Volume: theory against experiment

### Ba3In2O6 (I4/mmm)
| source | value | notes |
|---|---|---|
| lab | 17.29 Å³/atom | diffraction |
| lab | 17.33 Å³/atom | diffraction |
| GGA-PBE | 17.85 Å³/atom | calculated |
| r²SCAN | 17.38 Å³/atom | calculated |
| HSE06 | 17.29 Å³/atom | calculated |

### orthorhombic MnCoSi (Pnma)
| source | value | notes |
|---|---|---|
| lab | 12.34 Å³/atom | diffraction |
| lab | 12.27 Å³/atom | diffraction |
| r²SCAN | 12 Å³/atom | calculated |
| r2SCAN+rVV10 | 11.88 Å³/atom | calculated |
| GGA-PBE | 11.92 Å³/atom | calculated |

### Ba3GaSe4Cl (Pnma)
| source | value | notes |
|---|---|---|
| lab | 30.33 Å³/atom | 153 K, diffraction |
| r2SCAN+rVV10 | 30.38 Å³/atom | calculated |

### C6H6N4O2 (P-1)
| source | value | notes |
|---|---|---|
| lab | 9.31 Å³/atom | 153 K, diffraction |
| r2SCAN+D3(BJ) | 8.977 Å³/atom | calculated |
| rVV10 | 9.085 Å³/atom | calculated |
| PET-OMat-S+D3(BJ) (machine-learned potential) | 9.224 Å³/atom | calculated |

### C5H11NO5 (Cc)
| source | value | notes |
|---|---|---|
| lab | 8.36 Å³/atom | 122 K, diffraction |
| HSE06+D3 | 8.064 Å³/atom | calculated |
| rVV10 | 8.168 Å³/atom | calculated |
| CHGNet 0.3.0+D3(BJ) (machine-learned potential) | 7.93 Å³/atom | calculated |

### ThCr2Si2-type NdCo2Si2
| source | value | notes |
|---|---|---|
| lab | 15.54 Å³/atom | diffraction |
| r²SCAN | 15.3 Å³/atom | calculated |

### C8H12ClNO2 (Cc)
| source | value | notes |
|---|---|---|
| lab | 10.14 Å³/atom | 293 K, diffraction |
| r2SCAN+rVV10 | 9.47 Å³/atom | calculated |

### PrMgRh (Pnma)
| source | value | notes |
|---|---|---|
| lab | 21.75 Å³/atom | diffraction |
| r2SCAN+rVV10 | 21.87 Å³/atom | calculated |
| r²SCAN | 22.08 Å³/atom | calculated |

### ZnIn2S4 (Fd-3m)
| source | value | notes |
|---|---|---|
| lab | 21.21 Å³/atom | diffraction |
| LDA | 20.64 Å³/atom | calculated |
| PET-OMAD-S (machine-learned potential) | 21.16 Å³/atom | calculated |

### ScPt2Sn (Fm-3m)
| source | value | notes |
|---|---|---|
| lab | 17.28 Å³/atom | diffraction |
| GGA-PBE | 18.14 Å³/atom | calculated |
| r²SCAN | 17.72 Å³/atom | calculated |
| LDA | 16.95 Å³/atom | calculated |

### C5H6ClN3 (P21/c)
| source | value | notes |
|---|---|---|
| lab | 10.27 Å³/atom | 293 K, diffraction |
| r2SCAN+rVV10 | 9.57 Å³/atom | calculated |

### ErPd2Si2 (I4/mmm)
| source | value | notes |
|---|---|---|
| lab | 16.34 Å³/atom | diffraction |
| r²SCAN | 16.71 Å³/atom | calculated |
| GGA-PBEsol | 16.62 Å³/atom | calculated |
| PET-OMat-S (machine-learned potential) | 16.99 Å³/atom | calculated |